Volume, by material and method

### tetragonal KBH4
| source | value | notes |
|---|---|---|
| lab | 12.01 Å³/atom | diffraction |
| DFT-LDA | 10.57 Å³/atom | calculated |
| PBE+D3 | 11.69 Å³/atom | calculated |
| GGA-PBE | 12.56 Å³/atom | calculated |
| PBE0 | 12.3 Å³/atom | calculated |
| HSE | 12.32 Å³/atom | calculated |

### Cs6Dy21S34Cl (C2/m)
| source | value | notes |
|---|---|---|
| lab | 27.45 Å³/atom | 293 K, diffraction |
| r2SCAN+rVV10 | 27.3 Å³/atom | calculated |

### NdRu3B2 (P6/mmm)
| source | value | notes |
|---|---|---|
| lab | 13.32 Å³/atom | diffraction |
| r²SCAN | 13.41 Å³/atom | calculated |

### Bi2AlSe2BrCl4 (P-1)
| source | value | notes |
|---|---|---|
| lab | 28.38 Å³/atom | 293 K, diffraction |
| r2SCAN+rVV10 | 27.71 Å³/atom | calculated |